First-principles data

K2MgI4 [P2_1/m, No. 11] by r2SCAN+rVV10 -> volume 41.5 Å³/atom
Sc5Sn2Sb2 [Cmce, No. 64] by DFT (r2SCAN) -> volume 23.9 Å³/atom
Pd6AuSb2 [C2/m, No. 12] by DFT (r2SCAN) -> volume 16.7 Å³/atom
Ti4AuSbN2 [P-6m2, No. 187] by DFT (r2SCAN) -> volume 13.9 Å³/atom
La6P3TeSe2 [C2/m, No. 12] by r2SCAN+rVV10 -> volume 28.8 Å³/atom
RhSiTe [P2_1/c, No. 14] by DFT (r2SCAN) -> volume 19.3 Å³/atom
LiMgIrCl6 [P-31c, No. 163] by DFT (r2SCAN) -> volume 21.1 Å³/atom
HfPdAu [I4mm, No. 107] by DFT (r2SCAN) -> volume 17.5 Å³/atom
Sc3Ti2TaN6 [C2/m, No. 12] by DFT (r2SCAN) -> volume 10.5 Å³/atom
Mg3Au4Sn [Im-3m, No. 229] by DFT (r2SCAN) -> volume 18.5 Å³/atom
ScRh3 [P63/mmc] by DFT (r2SCAN) -> volume 14.9 Å³/atom [measured: ScRh3 (Pm-3m): volume 14.93 Å³/atom (diffraction)]
Heusler PrCu2In by DFT (r2SCAN) -> volume 19.4 Å³/atom [measured: volume 19.40 Å³/atom (diffraction)]